First-principles data

BLYP run on InCuSc2 (P4/mmm, no. 123) finished: average volume per atom = 20.6 A^3/atom
HISS run on AgTi3 (Pm-3n, no. 223), -1% (001) biaxial strain finished: computed VBM–CBM gap = 0.00 eV
PET-MAD-S 1.6 (machine-learned potential) run on Ga3CuSb2Te2 (P-4m2, no. 115) finished: average volume per atom = 28.2 A^3/atom
DFT-r2SCAN run on Al2Hf3B4 (R32, no. 155), uniaxial strain ε = +1.6% along [1-100] (remark: without LO-TO splitting) finished: top zone-centre optical mode = 731 cm^-1
AM05 run on TiHf3CN3 (Pmmm, no. 47) finished: electronic density of states near the Fermi level (within about 0.2 eV) = 0.364 states/eV per atom
DFT-PBEsol run on SnEuSeTe (R-3m, no. 166) (remark: doubtful) finished: lattice constant c = 42.77 Å
DFT-PBEsol run on CuNi2Hf (P4/mmm, no. 123) finished: formation energy per atom = -0.31 eV atom⁻¹
SCAN run on BiAl2SbTe4 (P2/m, no. 10), P = 1 GPa finished: electronic density of states near the Fermi level (within about 0.2 eV) = 0.450 states/eV per atom
DFT (LDA) run on Zn2Mg3Ag (Amm2, no. 38) (remark: without LO-TO splitting) finished: top zone-centre optical mode = 330 cm^-1
DFT-PBEsol run on Sn3Ge5 (P-4m2, no. 115) finished: softest optical mode frequency at q = 0 (negative if unstable) = 46.18 cm^-1
BEEF-vdW run on Y2ScInN4 (P4/mmm) finished: B0 = 157 GPa
MS2 run on Ga3Y4Mg (P4/mmm, no. 123) (remark: doubtful: it includes the strain energy of another functional's geometry) finished: formation energy per atom = -0.52 eV atom⁻¹
MACE-MPA-0 (machine-learned potential) run on TiAs (P-6m2) finished: softest optical mode frequency at q = 0 (negative if unstable) = 190.5 cm^-1
TASK run on Li2Ta2SeS3 (P3m1) finished: electron effective mass m* = 0.53 mₑ
DFT-HSE06 run on In2Cu (Fm-3m, no. 225) finished: electronic density of states near the Fermi level (within about 0.2 eV) = 0.289 states/eV per atom, average Fermi velocity = 15.46 10⁵ m/s
MACE-MPA-0 (machine-learned potential) run on MgCd2ZnS4 (R3m) finished: GH = 18.06 GPa, Hill Young's modulus EH = 48.84 GPa, C11 = 84.30 GPa, C12 = 41.21 GPa, C13 = 36.60 GPa, C33 = 97.85 GPa
DFT-PBEsol run on PbCdTl2Br6 (R3, no. 146) (remark: doubtful) finished: mh* (harmonic average over directions) = 1.083 mₑ
MACE-MPA-0 (machine-learned potential) run on W2TaSi6 (C222, no. 21) finished: average volume per atom = 13.7 A^3/atom
DFT-PBEsol run on ZnMgLi2 (Fm-3m, no. 225) finished: intrinsic resistivity at 300 K = 10.2 μΩ·cm
DFT-PBEsol run on Ga4NAs2Sb (I-4, no. 82) finished: GH = 42.77 GPa, Hill Young's modulus EH = 108.7 GPa, C11 = 120.4 GPa, C12 = 57.92 GPa, C13 = 59.61 GPa, C33 = 115.5 GPa
DFT-PBEsol run on Cu3Ag3Al2 (P-62m) finished: formation energy per atom = -0.09 eV atom⁻¹
DFT-PBEsol run on SrRhGe2Si (I4mm) finished: average volume per atom = 19.0 A^3/atom
DFT-r2SCAN run on Sc2IrCu (Fm-3m), +0.8% biaxial strain in the (110) plane finished: softest optical mode frequency at q = 0 (negative if unstable) = 98.57 cm^-1
DFT-HSE06 run on MgIn2Se4 (I-42m), +1.6% biaxial strain in the (110) plane finished: lattice constant a = 5.851 Å, lattice constant c = 12.13 Å, volumetric mass density = 4.559 g/cc, average nearest-neighbor distance ⟨dNN⟩ = 2.603 Å, shortest Mg–X distance (X in the first shell) = 2.600 Å, distance from magnesium to the furthest atom in its first coordination sphere = 2.604 Å
DFT (LDA) run on CaTiO3 (R-3) finished: average volume per atom = 11.6 A^3/atom; vs expt.: CaTiO3 (Pnma): volume 11.18 Å³/atom (diffraction)
DFT-PBEsol run on AuRb2Cl (Cmcm, no. 63) (remark: doubtful: the gap is so narrow that the bands may be inverted) finished: electron effective mass m* = 0.54 mₑ
DFT-PBEsol run on Ga2Cu2ScCa (P-3m1, no. 164) finished: average volume per atom = 18.0 A^3/atom
r2SCAN+rVV10 run on CdLaAsO (P4/nmm, no. 129) finished: mh* (harmonic average over directions) = 0.350 mₑ
DFT-r2SCAN run on NiV2 (Fmmm, no. 69) (remark: without LO-TO splitting) finished: top zone-centre optical mode = 298 cm^-1
r2SCAN+SOC run on TiAlSb (P4/nmm) finished: average volume per atom = 19.5 A^3/atom
HSE03 run on V3HfS6 (R-3, no. 148) finished: electron effective mass m* = 1.25 mₑ
DFT-HSE06 run on AlCdCuS3 (Cm, no. 8), -2% (001) biaxial strain finished: lattice constant a = 12.62 Å, b = 3.773 Å, lattice constant c = 5.676 Å, volumetric mass density = 4.067 g/cc, average nearest-neighbor distance ⟨dNN⟩ = 2.294 Å, shortest Cd–X distance (X in the first shell) = 2.493 Å